In4CuO7 in No. 12, P = 16 GPa / DFT-PBEsol / volume per atom: 10.9 Å^3/atom
GeSb4Se7 in No. 164, +1% uniaxial strain parallel to [1-100] / rev-vdW-DF2 / volume per atom: 26.4 Å^3/atom
Ta5Nb2 in I4/mmm, -4.5% biaxial strain in the (001) plane / PET-OMAD-S (machine-learned potential) / volume per atom: 17.0 Å^3/atom
BaSrScNbO6 in No. 146 / SevenNet-0 (machine-learned potential) / volume per atom: 14.0 Å^3/atom
Ti3FeRh2 in P4/mmm / PET-OMat-S (machine-learned potential) / volume per atom: 14.3 Å^3/atom
InGa5B2P8 in No. 160 / DFT-r2SCAN / volume per atom: 18.7 Å^3/atom
V5Ag7 in No. 12 / DFT-PBEsol / volume per atom: 15.4 Å^3/atom
Cs2Cu2CrTe4 in C2/m / PET-OMat-S (machine-learned potential) / volume per atom: 30.8 Å^3/atom
Mo5Ru3Ni2 in No. 8, P = 10 GPa / r2SCAN+rVV10 / volume per atom: 13.4 Å^3/atom
Cs2InBiI6 in No. 146 / PET-MAD-S 1.6 (machine-learned potential) (remark: doubtful) / volume per atom: 48.9 Å^3/atom
Y2GaAl4Si in Amm2, +1.5% biaxial strain in the (001) plane / DFT-HSE06 / volume per atom: 19.2 Å^3/atom
LaHgPb in No. 186 / OFR2 / volume per atom: 28.1 Å^3/atom
Cs3Rb2CuBiSb in No. 160, P = 4 GPa / DFT-PBEsol / volume per atom: 34.5 Å^3/atom
Mn2FeGa3 in No. 123 / DFT-PBEsol / volume per atom: 12.6 Å^3/atom
Pd9NiAg2 in No. 123, biaxially strained by -3% in the (001) plane / EAM (force field) / volume per atom: 14.6 Å^3/atom
K2PtBr6 (potassium hexabromoplatinate) in No. 128 / PET-OMAD-S (machine-learned potential) / volume per atom: 29.8 Å^3/atom; vs experiment: K2PtBr6 (Fm-3m): volume = 30.80 Å³/atom (diffraction)